Calculated properties

DFT (LDA) predicts that NbRuRhPt (space group Pmmm) has a formation enthalpy of -0.52 eV per atom. r²SCAN+SOC gives In2Ga3BP6 (space group Pmm2, No. 25) a calculated direct gap Eg,dir of 0.625 eV. DFT (r2SCAN) gives Ca2Zn2SeTe3 (space group Cm, No. 8) (remark: without LO-TO splitting) a highest Γ-point phonon frequency of 231 cm⁻¹. DFT (r2SCAN) predicts that Au2HgSiS3Te (space group Cm, No. 8) (biaxially strained by +2.25% in the (001) plane) has an atomic volume of 25.8 Å³ per atom. PET-OMat-S (machine-learned potential) predicts that Co3RhAs4 (space group Pm) has a transverse wave speed cT in a polycrystalline solid of 2.863 km/s and an elastic Debye temperature θD of 394.1 K. r²SCAN+D3(BJ) gives V2Se3Te (space group P-6m2, No. 187) an atomic volume of 21.7 Å³ per atom. Experiment gives Ir (Fm-3m) a volume of 14.15 Å³/atom (diffraction). DFT (r2SCAN) gives face-centered cubic iridium an atomic volume of 14.2 Å³ per atom. mBEEF gives strontium chromate (space group I41/amd, No. 141) a conduction-band effective mass of 1.59 m0. SevenNet-l3i5 (machine-learned potential) predicts that CdSn4S5 (space group I4) has a compression modulus of 37 GPa. DFT-PBEsol predicts that Ni2Cu2Al (space group I4/mmm) has a compression modulus of 181 GPa. SevenNet-0 (machine-learned potential) predicts that Mg5InAl (space group P4/mmm) has a lowest optical phonon frequency at Γ (imaginary shown as negative) of 80.22 cm⁻¹. DFT (r2SCAN) predicts that BaPt4Cd (space group F-43m, No. 216) (biaxially strained by -1% in the (001) plane) has a lowest optical phonon frequency at Γ (imaginary shown as negative) of 58.49 cm⁻¹.